First-principles data

SnHfO₄ [#115] was studied in DFT (PBEsol), where its V/N equals 11.2 Å^3/atom.
AlB2N3 [C2/m] was studied in revTPSS, where its electron band mass equals 0.47 mₑ.
Within r2SCAN meta-GGA, RuLi₂O₃ [#15] (56% unlike-species pairs, C2 ordering) is found to have a near-Fermi-level density of states (DOS, window half-width ≈ 0.4 eV) of 0.240 states/eV per atom, a spin polarization around the Fermi energy of -83.88 %, a maximum local spin moment of 1.459 Bohr magnetons and an energy difference ΔE with respect to the Immm ordered configuration of -3.291 meV/atom.
Within HSE06 hybrid DFT, CdLiBN₂ [#119] is found to have an electron band mass of 0.47 mₑ.
Pd₃NiCo₄ [#166] was studied in AM05, where its near-Fermi-level density of states (DOS, window half-width ≈ 0.2 eV) equals 1.150 states/eV per atom, its spin polarization around the Fermi energy equals -74.85 % and its maximum local spin moment equals 1.848 Bohr magnetons.
ZnKRbTe [#216] was studied in HSE06 hybrid DFT, where its min. optical phonon freq. at Γ (imag. as negative) equals 52.50 cm-1.
Within r2SCAN meta-GGA, HgCd₅SSe₅ [#156] is found to have a median of the optical transition energies of 4.817 eV.
Within TM, Sr₂Ba₂Se₃Te [#139] (external pressure of 6 GPa) is found to have an electron band mass of 0.35 mₑ.
Within DD-r²SCANH, Zn₂PN₃ [#36] ([100] axis strained uniaxially by +1.2%) is found to have a computed direct band gap of 5.481 eV.
Ni₂FeCo₃ [#156] was studied in DFT (PBEsol), where its magnetization M equals 1.40 μ_B/atom.
Within r2SCAN meta-GGA, WCoAs₂ [#194] is found to have a V/N of 14.8 Å^3/atom.
η-Sn₄Au [#68] ([010] axis strained uniaxially by +2%) was studied in mBEEF, where its computed VBM–CBM gap equals 0.00 eV.
Zn₄Nb [#166] was studied in HSE06 hybrid DFT, where its computed VBM–CBM gap equals 0.00 eV.
Within DFT-LDA, Ba4CoAu [C2/m] is found to have a computed VBM–CBM gap of 0.00 eV.
In2B2As3P [Fmm2] was studied in r2SCAN meta-GGA (remark: doubtful: the gap is so narrow that the bands may be crossed or inverted), where its computed VBM–CBM gap equals 0.07 eV.
CsLaSeTe [#160] was studied in r2SCAN meta-GGA, where its formation energy per atom equals -1.93 eV atom⁻¹.
Within r²SCAN+D3(BJ)+SOC, NbTaSe [#107] is found to have a near-Fermi-level density of states (DOS, window half-width ≈ 0.4 eV) of 0.536 states/eV per atom.
Within MS0, CdMgSe₂ [#115] is found to have a computed VBM–CBM gap of 1.95 eV.
Within HISS, CuY₃Se₆ [#2] (under uniaxial strain of +3% in the [001] direction, other dimensions fixed) is found to have an energy difference ΔE with respect to the unstrained lattice of 6.693 meV/atom and a stress along the uniaxial loading direction (positive for tension) of 2.760 GPa.
NiCo₃ [#221] (external pressure of 8 GPa) was studied in mBEEF (remark: doubtful: the cells may be in different spin or electronic states, so their differences needn't come from the stated change), where its near-Fermi-level density of states (DOS, window half-width ≈ 0.2 eV) equals 0.624 states/eV per atom, its ⟨v_F⟩ equals 4.305 10⁵ m/s, its spin polarization around the Fermi energy equals -62.54 % and its maximum local spin moment equals 1.881 Bohr magnetons.
Ir3CuZn4 [Cmmm] was studied in DFT (PBEsol) (remark: doubtful: it relaxed to a cell whose proportions differ from the given one's by over 8%), where its near-Fermi-level density of states (DOS, window half-width ≈ 0.4 eV) equals 0.438 states/eV per atom and its energy difference ΔE with respect to the I4/mmm ordered configuration equals -1.023 meV/atom.
Within r2SCAN meta-GGA, YLaGeN₂O₂ [#156] is found to have a cell parameter a of 3.864 angstrom, a lattice parameter c of 9.195 angstrom, a ρ_calc of 5.035 g/cm^3 and a mean distance to the closest neighbouring atom of 2.031 angstrom.
VGe₂ [#70] was studied in r²SCAN-L, where its near-Fermi-level density of states (DOS, window half-width ≈ 0.2 eV) equals 0.679 states/eV per atom.
Ru₂Y₂O₇ [#227] (-2% isotropic strain within the (001) plane) was studied in PBEsol+DMFT, where its largest lasting magnetic moment of any d shell in the paramagnetic regime equals 1.647 Bohr magnetons and its largest unscreened (instantaneous) d-shell local moment equals 2.062 Bohr magnetons.
Within B1WC, ZnBa₃As₂O [#123] is found to have a computed VBM–CBM gap of 1.18 eV.
Within DFT (PBEsol), cubic Na₃SbS₄ (remark: without LO-TO splitting) is found to have a top zone-centre optical mode of 369 cm-1.
Within DFT-LDA, Sn2PtS6 [P-3m1] (remark: doubtful: it includes the strain energy of another functional's geometry) is found to have a formation energy per atom of -0.50 eV atom⁻¹.
Within r2SCAN meta-GGA, HgCd₄Se₅ [#82] is found to have a hole eff. mass (directional harmonic avg.) of 0.169 mₑ.
Within MACE-MPA-0 (machine-learned potential), V3WFe2 [P4/mmm] is found to have an elastic modulus C44 of 84.43 GPa, a Poisson's ratio (Hill) of 0.349, a polycrystalline longitudinal sound velocity of 6.029 km/s, a transverse elastic wave velocity in the polycrystal of 2.904 km/s and a Debye temperature derived from elastic moduli of 412.1 K.
CsYHgSe3 [Cmcm] (+1.5% uniaxial strain along [010]) was studied in r2SCAN meta-GGA, where its V/N equals 32.3 Å^3/atom. As measured, unstrained CsYHgSe3 (Cmcm) has a volume of 30.65 Å³/atom (153 K, diffraction).
Within r2SCAN meta-GGA, SnTe [P63/mmc] (started as NiAs type) is found to have a near-Fermi-level density of states (DOS, window half-width ≈ 0.2 eV) of 0.148 states/eV per atom and a ⟨v_F⟩ of 5.671 10⁵ m/s.
Within HSE06 hybrid DFT, Rh₃CoP₄S₄ [#146] is found to have a computed VBM–CBM gap of 2.15 eV.